DFT results

1. BaGd₂O₄ (Fd3̄m), neutral Ba self-interstitial (Baᵢ), 28-atom cell: GGA-PBEsol (remark: doubtful: a label or description may not fit the structure that was computed) calculated widest gap near the Fermi level 1.927 eV
2. Sr₂CuO₂Cl (R3̄m), Br substituting for Cl (Br_Cl), 1 in 4: HSE calculated widest gap near the Fermi level 4.222 eV, calculated gap between filled and empty levels 4.222 eV
3. KYRuH6 (F-43m), neutral O interstitial, 36-atom cell: GW (G0W0 from r2SCAN) calculated widest gap near the Fermi level 3.370 eV, calculated gap between filled and empty levels 3.370 eV
4. Ga₂Te₅ (I4/m), Mo substituting for Ga (Mo_Ga), 1 in 8: DD-r2SCANH (remark: doubtful: the moment doesn't fit the electron count, so bands are partly filled on this k-mesh) calculated widest gap near the Fermi level 0.426 eV, calculated gap between filled and empty levels 0.000 eV, net spin moment of the cell 1.25 μB, largest spin moment on one atom 1.107 μB [measured: Ga2Te5 (I4/m): smallest direct gap 1.36 eV (film, optical absorption corrected for scattering)]
5. MgAgAs-type TiPtGe, W substituting for Ti (W_Ti), 1 in 8: LDA (remark: doubtful: the moment doesn't fit the electron count, so bands are partly filled on this k-mesh) calculated widest gap near the Fermi level 0.754 eV, calculated gap between filled and empty levels 0.000 eV
6. CrVO4-type AlPO₄, neutral vacant P site (Vac_P), 48-atom cell: B3LYP calculated widest gap near the Fermi level 3.745 eV, calculated gap between filled and empty levels 2.823 eV, net spin moment of the cell 5 μB, largest spin moment on one atom 1.274 μB [measured: undoped AlPO4 (phase not stated): optical gap 8.1 eV]
7. beta-B₃Si, Sn substituting for Si (Sn_Si) (site 2 of 2), 1 in 8: B3PW91 calculated widest gap near the Fermi level 1.988 eV, calculated gap between filled and empty levels 1.988 eV [measured: undoped B3Si (Imma): band gap 2.0 eV (diffuse reflectance)]
8. Mg₂Zn₃SSe₄ (Imm2): HSE calculated widest gap near the Fermi level 2.797 eV, calculated gap between filled and empty levels 2.797 eV
9. RbSbTe₂ (R3̄m), Br substituting for Te (Br_Te), 1 in 14: GGA-PBEsol calculated widest gap near the Fermi level 0.630 eV, calculated gap between filled and empty levels 0.000 eV
10. Be₂SnSiAs₄ (I4̄), Bi substituting for As (Bi_As), 5% Bi: GW (G0W0 from r2SCAN) calculated widest gap near the Fermi level 1.231 eV, calculated gap between filled and empty levels 1.231 eV
11. In7Te10 (R32), Cd substituting for In (site 3 of 3), 1 in 14: GGA-PBEsol calculated widest gap near the Fermi level 0.871 eV, calculated gap between filled and empty levels 0.000 eV
12. NaAsS2 (Cc): GGA-PBEsol calculated widest gap near the Fermi level 1.399 eV, calculated gap between filled and empty levels 1.399 eV [measured: NaAsS2 (P21/c): band gap 2.23 eV]
13. Sc2Ga2GeO8 (C2/m), neutral Sc-on-Ga antisite, 26-atom cell: B3PW91 calculated widest gap near the Fermi level 5.266 eV, calculated gap between filled and empty levels 5.266 eV
14. Mg3BN3 (P63/mmc), Mn substituting for Mg (3-fold site), 1 in 24: GGA-PBEsol (remark: doubtful: the moment doesn't fit the electron count, so bands are partly filled on this k-mesh) calculated widest gap near the Fermi level 0.907 eV, calculated gap between filled and empty levels 0.000 eV
15. HgZnS₂ (Pmc2₁): HSE calculated widest gap near the Fermi level 1.608 eV, calculated gap between filled and empty levels 1.608 eV
16. CuSiO3 (Pmma): DD-r2SCANH (remark: not the ground state; doubtful) calculated widest gap near the Fermi level 5.522 eV [measured: CuSiO3 (dehydrated dioptase, R-3): band gap 3.52 eV (powder, 300 K, UV-VIS reflectance)]
17. ilmenite-type MgGeO₃: DD-RSH-CAM calculated widest gap near the Fermi level 7.668 eV, calculated gap between filled and empty levels 7.668 eV [measured: MgGeO3 (Pbca): optical gap 5.68 eV (polycrystal, 295 K, diffuse reflectance)]
18. Rb₂LiCrBr₆ (P3̄m1): r2SCANh calculated widest gap near the Fermi level 2.856 eV, calculated gap between filled and empty levels 2.856 eV, largest spin moment on one atom 2.996 μB
19. Rb2SiAs2 (Ibam), neutral Si interstitial, 30-atom cell: B3LYP calculated widest gap near the Fermi level 2.016 eV, calculated gap between filled and empty levels 2.016 eV
20. LiNbO3-type LiTaO₃, Bi substituting for Li (Bi_Li), 25% Bi: r²SCAN calculated widest gap near the Fermi level 3.187 eV, calculated gap between filled and empty levels 0.000 eV [measured: undoped LiTaO3 (R3c): band gap 4.7 eV]
21. SrBiBS₄ (P1̄), neutral S-on-Bi antisite defect (S_Bi), 28-atom cell: r2SCAN+rVV10 calculated widest gap near the Fermi level 1.059 eV, calculated gap between filled and empty levels 0.570 eV
22. MgPb₂SnS₄ (P1̄), Bi substituting for Mg (Bi_Mg), 1 in 4: optB88-vdW calculated widest gap near the Fermi level 0.583 eV, calculated gap between filled and empty levels 0.000 eV
23. CsInVCl₆ (P312), neutral vanadium self-interstitial, 27-atom cell: r²SCAN (remark: not the ground state) calculated widest gap near the Fermi level 0.727 eV, calculated gap between filled and empty levels 0.240 eV
24. AgGeAsO₅ (C2/c), neutral interstitial H atom (Hᵢ), 32-atom cell: HSE calculated widest gap near the Fermi level 2.033 eV, calculated gap between filled and empty levels 0.000 eV